Ti5Pt2Cu3In3Sn2 (space group Cm) by r²SCAN → average volume per atom 18.8 Å3/atom
orthorhombic Ge2O6Ti (space group Pbcn, orthorhombic) by r²SCAN → average volume per atom 9.6 Å3/atom
orthorhombic Ga3RbTe4 (space group Pbam, orthorhombic) by r2SCAN+rVV10 → average volume per atom 33.0 Å3/atom
trigonal AgI (space group P-3m1, trigonal) by HSE06+D3 → average volume per atom 30.7 Å3/atom; vs expt.: AgI (P6mm): volume = 34.45 Å³/atom (diffraction)
rhombohedral P2Se6Sn2 (space group R-3, rhombohedral) by HSE06+D3 → average volume per atom 25.8 Å3/atom; vs expt.: P2Se6Sn2 (P21/c): volume = 25.23 Å³/atom (diffraction)
Ce3Nb2Si3 (space group P63/mcm) by r²SCAN → average volume per atom 20.4 Å3/atom
brannerite-type O6V2Zn (space group C2/m, monoclinic) by r²SCAN → average volume per atom 11.1 Å3/atom; vs expt.: O6V2Zn (C2): volume = 11.07 Å³/atom (diffraction)
tetragonal HfN5Sc4 (space group I4/mmm, tetragonal) by r²SCAN → average volume per atom 11.4 Å3/atom
orthorhombic Al4B32BaGe2W30 (space group Cmmm, orthorhombic) by r²SCAN → average volume per atom 11.3 Å3/atom
orthorhombic Al12Co10Li7Sr (space group Amm2, orthorhombic) by r²SCAN → average volume per atom 14.8 Å3/atom
tetragonal Nb5S2Se2 (space group P42/n, tetragonal) by r²SCAN → average volume per atom 18.1 Å3/atom
orthorhombic GaW4 (space group Fmmm, orthorhombic) by r²SCAN → average volume per atom 16.0 Å3/atom
Sc2Nb2F13 (space group P1) by r²SCAN → average volume per atom 14.6 Å3/atom
tetragonal Bi2Co12Fe10Na (space group P4/mmm, tetragonal) by r²SCAN → average volume per atom 13.7 Å3/atom
tetragonal IrTi by GGA-PBEsol → average volume per atom 14.6 Å3/atom; vs expt.: volume = 15.21 Å³/atom (diffraction)
rhombohedral CdF6Sn (space group R-3, rhombohedral) by r2SCAN+rVV10 → average volume per atom 14.2 Å3/atom; vs expt.: volume = 15.06 Å³/atom (diffraction)
rhombohedral O6Rb3TeY (space group R-3c, rhombohedral) by r²SCAN → average volume per atom 18.4 Å3/atom
Ca2MgO3 (space group P-3m1) by r²SCAN → average volume per atom 12.2 Å3/atom
AlB2-type B2Ta (space group P6/mmm, hexagonal) by r2SCAN+rVV10 → average volume per atom 9.1 Å3/atom; vs expt.: volume = 8.81 Å³/atom (diffraction)
rhombohedral Hf2N4ScSr (space group R-3m, rhombohedral) by GGA-PBEsol → average volume per atom 12.5 Å3/atom
triclinic B8Cu16Ga7PS31Sn (space group P1, triclinic) by r2SCANh → average volume per atom 16.4 Å3/atom
Ta4Co2C (space group Fd-3m) by r²SCAN → average volume per atom 14.0 Å3/atom
hexagonal O3RuSr (space group P-6m2, hexagonal) by r²SCAN → average volume per atom 13.2 Å3/atom; vs expt.: O3RuSr (Pnma): volume = 12.08 Å³/atom (diffraction)
Ta2SiB2 (space group Pmmn) by r²SCAN → average volume per atom 11.4 Å3/atom
orthorhombic BCsNa2O3 (space group Pmmn, orthorhombic) by r²SCAN → average volume per atom 14.4 Å3/atom; vs expt.: volume = 14.52 Å³/atom (diffraction)
beta-Ag2Se by r²SCAN → average volume per atom 20.1 Å3/atom; vs expt.: volume = 19.80 Å³/atom (diffraction)
orthorhombic BeS2Zn (space group Pca21, orthorhombic) by HSE06 → average volume per atom 16.9 Å3/atom
hexagonal BCaNi4 (space group P6/mmm, hexagonal) by r²SCAN → average volume per atom 12.2 Å3/atom; vs expt.: volume = 12.68 Å³/atom (diffraction)
LiHgGaS3 (space group Cc) by HSE06 → average volume per atom 21.9 Å3/atom
Sc2AuN (space group Cmcm), no spin by r²SCAN → average volume per atom 15.5 Å3/atom
orthorhombic Ba2H4Pd (space group Pnma, orthorhombic) by r2SCAN+rVV10 → average volume per atom 17.5 Å3/atom
orthorhombic BaPdSe (space group Cmcm, orthorhombic) by r2SCANh → average volume per atom 27.8 Å3/atom